Calculated properties

| Crystal | Space group | System | Theory | Remark | ω_max(Γ) [1/cm] | experimental value |
|---|---|---|---|---|---|---|
| LiFeF6 | R-3 | +1.8% shear strain between [0001] and [11-20] | r2SCAN | without LO-TO splitting | 680 | - |
| Ba3La | Fm-3m, #225 | - | PET-OMat-S (machine-learned potential) | without LO-TO splitting | 75 | - |
| rock-salt InN | Fm-3m | -3% uniaxial strain along [110] | optB88-vdW | without LO-TO splitting | 300 | InN (F-43m): highest zone-centre phonon 457 cm⁻¹ (film, Raman scattering) |
| CaRhNiSi2 | I-4m2 | - | HISS | without LO-TO splitting | 386 | - |